Computed values

Ca₂LaAg₂Al₇ (R-3m, No. 166) was studied in SevenNet-0 (machine-learned potential), where its V/N equals 20.7 Å3/atom.

PbSnZnS3 (I4mm) was studied in MS-PBEl, where its V/N equals 24.4 Å3/atom.

Within DFT (PBEsol), LaSH (P-6m2) (at 9 GPa) is found to have a V/N of 16.1 Å3/atom.

Within vdW-DF2, LaIrAl₆ (P4/mmm, No. 123) is found to have a V/N of 20.9 Å3/atom.

Zr₆RuRh (I4/mmm, No. 139) (under biaxial strain of -1.2% in the (001) plane) was studied in HSE06 hybrid DFT, where its V/N equals 19.8 Å3/atom.

Within r2SCAN+SOC, Pd4Cd3Al (I4/mmm) is found to have a V/N of 16.3 Å3/atom.

CaNiF₆ (R-3, No. 148) (under biaxial strain of +3.6% in the (11-20) plane) was studied in PBEsol+U, where its V/N equals 12.7 Å3/atom.

Ta5Fe (Cmmm) (spins alternating (110) planes) was studied in r2SCAN meta-GGA, where its V/N equals 16.9 Å3/atom.

ordered Ta₀.₅Nb₀.₅C (P-3m1, No. 164) (under an applied pressure of 16 GPa) was studied in MACE-MPA-0 (machine-learned potential), where its V/N equals 12.6 Å3/atom.

high-temperature hexagonal BaAl₂O₄ (under uniaxial strain of -1.2% in the [0001] direction) was studied in DFT (PBEsol), where its V/N equals 14.7 Å3/atom. In experiments on unstrained BaAl2O4 (P6322), the volume is 14.82 Å³/atom (diffraction).

VMnCo4Ga2 (R-3m) (R-3m order with 100% unlike pairs) was studied in DFT (PBEsol), where its V/N equals 11.4 Å3/atom.

Within DFT (PBEsol), NaAgIn₂Se₄ (C2, No. 5) is found to have a V/N of 28.7 Å3/atom.